First-principles data

| Compound | Space group | Case | Functional | Remark | Result | lab value |
|---|---|---|---|---|---|---|
| Ru6PtNi2 | #164 | - | hybrid DFT (HSE06) | - | calculated band gap 0.00 eV | - |
| Sc4LiCu2Zn | #166 | - | PET-MAD-S 1.6 (machine-learned potential) | - | shear modulus (Hill average) 41.24 GPa; Young's modulus (Hill average) 105.4 GPa; elastic constant C11 138.7 GPa; elastic constant C12 52.26 GPa; elastic constant C13 46.40 GPa; elastic constant C33 143.4 GPa | - |
| Sr2Au2Bi | P4/mbm | - | MACE-MPA-0 (machine-learned potential) | - | bulk modulus 38 GPa | - |
| C24H14N2O2Te2 | #14 | - | r2SCAN+D3(BJ) | doubtful | hole mass (harmonic mean over directions) 3.827 m_e | - |
| Li2HgSiSe3Te | Cc | - | r2SCANh | doubtful: it includes the strain energy of another functional's geometry | energy relative to the Cm order -2.809 meV/atom | - |
| Mg3ZnSe2Te2 | #25 | - | DFT-PBEsol | doubtful | hole mass (harmonic mean over directions) 0.369 m_e | - |
| Hf5MoC4N2 | C2/m | - | DFT (r2SCAN) | - | mean distance from the Mo site to its 6 nearest neighbours 2.275 Å | - |
| CaTl2Bi2 | #194 | - | DFT-PBEsol | without LO-TO splitting | top optical phonon 144 cm⁻¹ | - |
| WNb2S4Se2 | #156 | - | GFN1-xTB (tight binding) | doubtful: it relaxed to a cell whose proportions differ from the given one's by over 8% | volume 17.4 Å³ per atom | - |
| MoNbCN | #12 | - | MS-PBEl | doubtful: it includes the strain energy of another functional's geometry | energy of formation -0.35 eV per atom | - |
| magnesium aluminium oxide spinel | #227 | -1.5% biaxial strain in the (110) plane | hybrid DFT (HSE06) | - | calculated band gap 7.31 eV | - |
| LaZrPt2Ge2 | #164 | - | MACE-MPA-0 (machine-learned potential) | - | lowest optical phonon at the zone centre (negative if imaginary) -64.71 cm⁻¹ | - |
| Ca4NiO6 | R-3c | - | SCAN+rVV10 | - | volume 12.0 Å³ per atom | - |
| ZrRuFeSn | F-43m | - | DFT (r2SCAN) | - | Poisson's ratio (Hill average) 0.263; longitudinal speed of sound in a polycrystal 5.981 km/s; transverse speed of sound in a polycrystal 3.391 km/s; elastic Debye temperature 446.4 K | - |
| Nb3Mo3PbGe | #146 | +3% uniaxial strain along [0001] | PET-OMat-S (machine-learned potential) | - | energy relative to the unstrained cell 8.302 meV/atom; uniaxial stress, positive in tension 5.218 GPa | - |
| PSnF7 | #2 | - | rVV10 | doubtful | hole mass (harmonic mean over directions) 4.045 m_e | - |
| FeSnPb2O6 | #146 | - | r2SCAN+rVV10 | - | net moment 0.40 μB per atom | - |
| TiMnFePt | Pmmm | -2.4% uniaxial strain along [001] | r2SCAN+SOC | doubtful | net moment 1.21 μB per atom | - |
| hafnium(IV) chloride | #13 | +2% biaxial strain in the (001) plane | rev-vdW-DF2 | doubtful | hole mass (harmonic mean over directions) 1.737 m_e | - |
| PbS | Cmcm | at 2 GPa | rev-vdW-DF2 | - | onset of strong absorption (10 per μm) 1.609 eV; reflectance at 589 nm 47.85 %; refractive index at 589 nm 5.118; refractive index at 193 nm 0.956; extinction coefficient at 193 nm 2.018 | PbS (Fm-3m) at ambient pressure: refractive index = 3.9 (at 589 nm) |
| alpha-cristobalite germanium(IV) oxide | - | -0.8% uniaxial strain along [110] | B3PW91 | - | calculated smallest direct gap 5.575 eV | unstrained GeO2 (rutile, P42/mnm): band gap = 4.68 eV (10 K, optical absorption) |
| In2Al3PAs4 | Imm2 | +2% biaxial strain in the (001) plane | DFT-PBEsol | doubtful | static permittivity 13.8 | - |
| Au3Ag2Zn | #65 | - | PET-MAD-S 1.6 (machine-learned potential) | without LO-TO splitting | top optical phonon 176 cm⁻¹ | - |
| C3H6S | #14 | at 1.5 GPa | HSE06+D3(BJ) | - | volume 8.9 Å³ per atom | - |
| KNbS3 | #38 | -1.2% uniaxial strain along [001] | DFT-PBEsol | - | mean transverse strain 0.321 % | - |
| RhGa2Al6 | #189 | - | PBEsol+DMFT | - | largest lasting moment of a d shell in the paramagnet 0.012 μB; largest instantaneous moment of a d shell 1.079 μB; mass enhancement of the quasiparticles 1.005 | - |
| LiNbO3-type zinc metagermanate | #161 | - | r2SCAN+D3(BJ) | doubtful: it includes the strain energy of another functional's geometry | energy of formation -1.73 eV per atom | - |
| cubic SrVO3 | #221 | +0.5% uniaxial strain along [110] | DFT-PBEsol | - | volume 11.1 Å³ per atom | unstrained SrVO3 (Pm-3m): volume = 11.32 Å³/atom (diffraction) |
| Li6AsSb | #187 | - | HSEsol | - | mean electron mass 0.27 electron masses | - |
| Ti2InAl | #123 | +1.6% biaxial strain in the (100) plane, other dimensions held | hybrid DFT (HSE06) | - | calculated band gap 0.00 eV | - |
| KAlS2 | #5 | - | DFT (r2SCAN) | doubtful | hole mass (harmonic mean over directions) 2.514 m_e | - |
| Ba2YNbO6 | Fm-3m | +0.5% uniaxial strain along [111] | DFT-PBEsol | - | lattice constant a 8.412 Å; density 6.166 g/cm³; mean distance to the nearest neighbour 2.207 Å; shortest distance from O to its first shell of neighbours 1.988 Å; longest distance from O to its first shell of neighbours 2.217 Å; mean transverse strain -0.153 % | unstrained Ba2YNbO6 (Fm-3m): a = 8.434 Å (295 K, powder XRD); unstrained Ba2YNbO6 (Fm-3m): density = 6.11 g/cm³ |